Computed values

Compound	Symmetry	System	Method	Remark	Result	experiment
TiTa3Co8	#115	-	DFT (r2SCAN)	-	DOS near EF (about ±0.4 eV) 1.080 states/eV per atom; degree of spin polarisation around EF 1.26 %; maximum atom-resolved spin moment 1.393 μ_B	-
NiO	#131	+1% uniaxial strain along [100]	SevenNet-l3i5 (machine-learned potential)	-	mean atomic volume 11.5 A^3/atom	unstrained NiO (Fm-3m): volume 9.12 Å³/atom (diffraction)
In2Ga3AlAs6	P3m1	-	PET-MAD-S 1.6 (machine-learned potential)	-	ΔEf -0.42 eV per atom	-
B2 YZn	#221	-	PET-OMat-S (machine-learned potential)	-	longitudinal sound speed in the polycrystalline material 4.205 km s⁻¹; polycrystalline shear wave velocity 2.420 km s⁻¹; elastic-constant Debye temperature TD 281.7 K	Debye temperature 306.8 K (single crystal, from elastic constants, single-crystal elastic constants)
fluorite-type PtSn2	-	-	MACE-MPA-0 (machine-learned potential)	-	mean atomic volume 23.5 A^3/atom	volume 22.25 Å³/atom (diffraction)
rutile NiF2	#136	+1.6% uniaxial strain along [110]	DFT (PBEsol)	-	net magnetic moment μ 0.00 μB/atom	-
CoPtNi2Si4	Pm	+2% uniaxial strain along [001]	WC	-	DOS near EF (about ±0.2 eV) 0.285 states/eV per atom	-
VNbCB	R3m	on the lattice of VNbCN	DFT (LDA)	-	⟨vF⟩ 4.012 10⁵ m/s	-
InP	#71	-	PET-MAD-S 1.6 (machine-learned potential)	-	mean atomic volume 20.7 A^3/atom	InP (F-43m): volume 25.03 Å³/atom (diffraction)
ZrWSn2Se4S4	C2/m	+1.5% biaxial strain in the (100) plane	revPBE	doubtful: the average over energy may be far from the value at the Fermi level itself, and can even change the other way	DOS near EF (about ±0.4 eV) 0.466 states/eV per atom	-
NbZrO4	#115	-	BLYP	-	mean atomic volume 11.6 A^3/atom	-
CaZrO2I2	#99	-	SevenNet-0+D3(BJ) (machine-learned potential)	without LO-TO splitting	highest optical phonon frequency at Γ 480 cm-1	-